We ran LDA on Ba2GaTaO6 in P4/mmm (remark: doubtful) and found that its mean electron effective mass is 0.41 m_e. Measurements on Pt (Fm-3m) find a volume of 15.09 Å³/atom (diffraction). When fcc Pt is calculated with PBEsol, the volume is 15.1 Å³/atom. When a sheet of SnPtSe4 is calculated with rSCAN, the ionization energy is 5.79 eV. When a 2D form of WMoS4 (strained -1.5% along both in-plane axes) is calculated with r²SCAN, the ionization energy is 5.99 eV. We ran PBE on Cd3BiNAs2 in P-6m2 and found that its density of states within about 0.2 eV of the Fermi level is 0.283 states/eV per atom. We ran revPBE on WBiI in P-6m2 (at 4 GPa) and found that its density of states within about 0.2 eV of the Fermi level is 0.867 states/eV per atom. When TaMoN2 in P-3m1 is calculated with PBEsol, the density is 12.43 g/cm³, the mean distance to the nearest neighbour is 2.184 Å, the lattice constant a is 2.865 Å, the lattice constant c is 5.728 Å and the mean distance from the Ta site to its 6 nearest neighbours is 2.197 Å. We ran PBE on Ru2CuAl6 in C2/m (at 2.5 GPa) and found that its density of states within about 0.2 eV of the Fermi level is 0.217 states/eV per atom. When LaLuO3 in P-3m1 is calculated with RPBE, the hole mass (harmonic mean over directions) is 3.836 m_e. We ran SevenNet-0 (machine-learned potential) on MoOSe in P4/nmm and found that its volume is 18.7 Å³/atom. When AuTlSe2 in I-4m2 ((001)-plane biaxial strain: -1%) is calculated with PBEsol, the density of states within about 0.2 eV of the Fermi level is 0.667 states/eV per atom, the mean Fermi velocity is 4.528 10⁵ m/s, the energy relative to the unstrained cell is 0.296 meV/atom and the mean in-plane stress, positive in tension is -0.219 GPa. We ran PBE on Cd2Zn3S4Se in R3m (keeping the Mg2Zn3S4Se lattice) and found that its hole mass (harmonic mean over directions) is 0.386 m_e. We ran PBEsol on Co2RuSi in Fm-3m (keeping the Co2FeSi lattice) and found that its density of states within about 0.2 eV of the Fermi level is 1.396 states/eV per atom, its mean Fermi velocity is 2.038 10⁵ m/s, its spin polarisation near the Fermi level is -55.93 % and its largest spin moment on one atom is 1.258 μB. In the lab, ZnGeAs2 (I-42d) shows a band gap of 1.16 eV (chalcopyrite). We ran r²SCAN on chalcopyrite ZnGeAs2 in I-42d and found that its theoretical band gap is 0.62 eV. When a 2D form of TiSSe is calculated with PBEsol (remark: doubtful), the work function is 5.44 eV. We ran PBE+U on CsRb2Fe2F9 in P6_3/mmc and found that its largest spin moment on one atom is 4.390 μB. We ran PBEsol on Pb3SnTi2O9 in P4/mmm (remark: doubtful) and found that its hole mass (harmonic mean over directions) is 0.464 m_e. When LiInSi2O6 (C2/c) is measured, the volume is 11.19 Å³/atom (diffraction). When LiInSi2O6 in Pmm2 is calculated with MACE-MPA-0 (machine-learned potential), the volume is 10.6 Å³/atom. We ran PW91 on a 2D form of MoS2 (uniaxial Δa/a0 = +1.5%, with a the shortest lattice vector) (remark: without LO-TO splitting) and found that its highest zone-center phonon frequency is 453 cm-1. We ran revPBE on Ge7C in P3m1 (remark: doubtful: it includes the strain energy of another functional's geometry) and found that its formation energy is 0.36 eV/atom. When SnSiC2 in P3m1 is calculated with SevenNet-l3i5 (machine-learned potential), the bulk modulus is 177 GPa. We ran PET-OMAD-S (machine-learned potential) on a 2D form of SnI2 and found that its formation energy is -0.66 eV/atom. When Ca2Zn3O5 in Immm (at 4 GPa) is calculated with PBE, the longest distance from O to its first shell of neighbours is 2.091 Å and the change in volume is -3.449 %. When Li2TaNbO6 in R-3 ((0001)-plane biaxial strain: +2.4%) is calculated with PBEsol0, the theoretical smallest direct gap is 5.005 eV.